Computed values

1. lanthanum orthotantalate (LaTaO4) in Cmc21, scandium dopant on a tantalum site, 1 in 4: DD-RSH-CAM (remark: doubtful) calculated largest spacing between adjacent energy levels near the Fermi level 3.687 eV
2. L12 MnPt3 in Pm-3m, Ir substituting for Pt, 4.17% Ir: PBEsol+DMFT largest screened d-shell local moment in the paramagnetic phase 3.872 Bohr magnetons, max. d-shell μ_inst 3.989 Bohr magnetons
3. neptunium diarsenide (NpAs2) in P4/nmm, neutral vacancy on the neptunium sublattice, 24-atom cell, As-rich: MACE-MPA-0 (machine-learned potential) energy of formation 2.18 eV
4. TiNb2N3 in P-6m2, neutral vacancy on the titanium sublattice, 48-atom cell, from the pure elements: PET-OMAD-S (machine-learned potential) energy of formation 3.56 eV
5. Mg2GeO4 in I41/amd, Ti substituting for Ge, 1 in 4: mBJ calculated largest spacing between adjacent energy levels near the Fermi level 5.374 eV, calculated occupied-unoccupied gap 5.374 eV; vs measured: Mg2GeO4 (spinel, Fd-3m): optical gap 5.1 eV (film, spectroscopic ellipsometry)
6. Mg2AgGaS4 in I-42m, chlorine dopant on a sulfur site, 1 in 16: r²SCAN unit-cell parameter a 5.723 Å, unit-cell parameter c 10.96 Å, mean dopant-site bond length (CN = 4) 2.683 Å, relative change in volume per atom 1.724 %
7. D0a MoNi3: GGA-PBEsol mean atomic volume 11.4 A^3/atom; vs measured: volume 11.90 Å³/atom (diffraction)
8. RhCu5Al6 in Cmmm: PET-OMat-S (machine-learned potential) (remark: without LO-TO splitting) highest-frequency Γ mode without LO–TO splitting 350 cm^-1
9. MgGaAs(100) slab in C2, 11.1 Å film: HSE12s calculated VBM–CBM gap 0.43 eV
10. CsCl-type TmAu: r²SCAN density of states within about 0.2 eV of the Fermi energy 3.940 states/eV per atom, ⟨v_F⟩ 1.132 10⁵ m/s, spin polarisation near the Fermi level -86.09 %, highest spin magnetic moment among all atomic sites 1.499 Bohr magnetons
11. Ta5Nb2 in I4/mmm: GGA-PBEsol single-crystal elastic constant C33 283.1 GPa, single-crystal elastic constant C44 48.39 GPa, ν_VRH 0.373, longitudinal wave speed c_L in a polycrystal 4.331 km/s, polycrystalline transverse sound velocity 1.949 km/s, elastic-constant Debye temperature T_D 251.6 K
12. BaPt2InSn(010) slab in P21/m, 9.3 Å film: r²SCAN density of states within about 0.2 eV of the Fermi energy 0.497 states/eV per atom